Calculations on Pb$_2$ZrSnO$_6$ (R3m, #160) (+0.8% biaxial strain in the (0001) plane) with PBE yield an electron band mass of 0.35 m_0.
Calculations on PtNiAl$_2$ (P2$_1$, #4) with PBEsol yield a distance from platinum to the closest atom in its first coordination shell of 2.485 Å and a maximum first-shell Pt–neighbour separation r$_{max}$ of 2.963 Å.
Calculations on Na3V6N11 (P4bm) (-3% uniaxial strain along [100], other dimensions held) with r²SCAN yield an electron band mass of 1.94 m_0.
With HSE06@PBE, we obtain for β-Ge3N4 (P63/m) (started as P63/m) a calculated energy band gap of 3.61 eV.
With GW (G0W0@PBE), we obtain for BaPbS$_2$ (R$\bar{3}$m, #166) (-3% uniaxial strain along [11-20]) a calculated minimum vertical band gap of 2.501 eV.
With PBE, we obtain for ReSnS2Se2 (P3m1) a magnetic moment of 0.15 μB/atom.
Calculations on barium indium niobate (P4/mmm, #123) with PBEsol yield a unit-cell parameter a of 4.121 Å, a cell parameter along the c axis of 8.384 Å, a density of 6.745 g/cc, an avg. NN distance r$_{NN}$ of 2.174 Å, a distance from barium to the closest atom in its first coordination shell of 2.831 Å and a maximum first-shell Ba–neighbour separation r$_{max}$ of 3.051 Å.
With PBE, we obtain for MoP (P-6m2) (-1% biaxial strain in the (10-10) plane) a density of states within about 0.2 eV of the Fermi energy of 0.407 states/eV per atom, a ⟨v$_F$⟩ of 6.016 10⁵ m/s, an E(ε) − E(0) of 4.395 meV per atom and a ⟨σ$_∥$⟩ (tension positive) of -4.656 GPa.
Measurements on unstrained LaSb (NaCl type, Fm-3m) find a band gap of 0 eV (a metal, no gap). Calculations on lanthanum monoantimonide (I4/mmm, #139) (on the lattice of NdSb) with PBEsol yield a calculated energy band gap of 0.00 eV.
With PW91, we obtain for Sn$_4$SiGe$_3$ (Cm, #8) (+3% biaxial strain in the (001) plane) a density of states within about 0.2 eV of the Fermi energy of 0.132 states/eV per atom, an E(ε) − E(0) of 14.05 meV per atom and a ⟨σ$_∥$⟩ (tension positive) of 2.420 GPa.
When BaFCl (P4/nmm) is measured, the volume is 23.25 Å³/atom (diffraction). Calculations on matlockite-type BaFCl with AM05 yield a V/N of 23.2 Å^3/atom.
With WC, we obtain for CdZnO$_2$ (P$\bar{4}$m2, #115) (+4.5% shear strain between [110] and [001]) a lowest optical phonon frequency at Γ (imaginary shown as negative) of 82.58 cm^-1.
Calculations on Cu3Au-type TiPt$_3$ (on the lattice of VPt3) with LDA yield a calculated energy band gap of 0.00 eV.
With PBEsol, we obtain for spinel magnesium gallium oxide a calculated energy band gap of 3.26 eV.
With PBEsol, we obtain for B2 AgZn (remark: without LO-TO splitting) a highest Γ-point phonon frequency of 175 cm^-1.
Calculations on HfZrS$_3$Se (P3m1, #156) with PBE+D3(BJ) (remark: doubtful) yield an average high-frequency dielectric constant of 11.16.
With PBEsol, we obtain for CoPtSi2 (Pm) (at 6 GPa) a density of states within about 0.4 eV of the Fermi energy of 0.245 states/eV per atom.
Calculations on NaGaSeTe (P3m1, #156) with PBE+D3(BJ) yield a density of states within about 0.2 eV of the Fermi energy of 0.527 states/eV per atom.
Calculations on Ta$_2$WC$_3$ (C2/m, #12) (at 5 GPa) with PBEsol yield a density of states within about 0.4 eV of the Fermi energy of 0.355 states/eV per atom.
Calculations on Nb$_3$VC$_3$Si (P3m1, #156) with PBE yield a V/N of 12.0 Å^3/atom.
Calculations on SnSi$_2$O$_6$ (C2, #5) (+2.4% biaxial strain in the (100) plane, other dimensions held) with revPBE+D3(BJ) yield a calculated energy band gap of 3.36 eV.
Calculations on Mn$_2$GaAlSn$_2$ (P4mm, #99) with LDA (remark: doubtful: it includes the strain energy of another functional's geometry) yield a formation energy of 0.04 eV/atom.
With PBEsol, we obtain for CoNiSi2 (P4/mmm) (-3.6% biaxial strain in the (100) plane) a V/N of 10.6 Å^3/atom.
Calculations on Rb$_2$TaNbO$_6$ (Pm, #6) with PBE0@PBE yield a calculated energy band gap of 4.60 eV.
With PBEsol, we obtain for SiTa (P63/mmc) a density of 11.13 g/cc, an avg. NN distance r$_{NN}$ of 2.645 Å, a unit-cell parameter a of 3.004 Å, a cell parameter along the c axis of 7.986 Å and an average nearest-neighbor distance at the 6-coordinate Ta site of 2.645 Å.
Calculations on CaGa$_5$ (F$\bar{4}$3m, #216) with PBEsol yield a V/N of 19.6 Å^3/atom.
Calculations on KGaO2 (P4/mmm) with rev-vdW-DF2 yield a calculated energy band gap of 0.00 eV.
With PET-OMat-S+D3(BJ) (machine-learned potential), we obtain for an ultrathin sheet of SnZrF$_6$ (+0.5% biaxial strain in its plane) an E(ε) − E(0) of 0.253 meV per atom and a mean in-plane stress (σ$_{xx}$ + σ$_{yy}$)/2 (negative in compression) of 0.306 N/m.
When GeSe (orthorhombic, Pnma) is measured, the density is 5.6 g/cm³ (298 K). With rev-vdW-DF2, we obtain for germanium(II) selenide (Cmcm, #63) a density of 5.481 g/cc, an avg. NN distance r$_{NN}$ of 2.531 Å, a unit-cell parameter a of 4.020 Å, a unit cell dimension b of 11.28 Å, a cell parameter along the c axis of 4.051 Å and an average nearest-neighbor distance at the 5-coordinate Ge site of 2.789 Å.
Calculations on CsLaS$_2$ (R$\bar{3}$m, #166) (+3% biaxial strain in the (0001) plane) with PET-OMAD-S (machine-learned potential) yield a V/N of 32.7 Å^3/atom.
With PET-OMat-S (machine-learned potential), we obtain for K2HgO2 (I4/mmm) (+1% uniaxial strain along [110]) an E(ε) − E(0) of 0.240 meV per atom and an axial stress under uniaxial loading (tensile positive) of 0.334 GPa.
When unstrained BaTiO3 (Pm-3m) is measured, the band gap is 3.41 eV (thermal gap from high-temperature equilibrium conductivity (above 600 C), conductivity minimum vs PO2). Calculations on cubic BaTiO3 (Pm-3m) (+1.5% biaxial strain in the (110) plane) with PW91 yield a calculated minimum vertical band gap of 1.775 eV.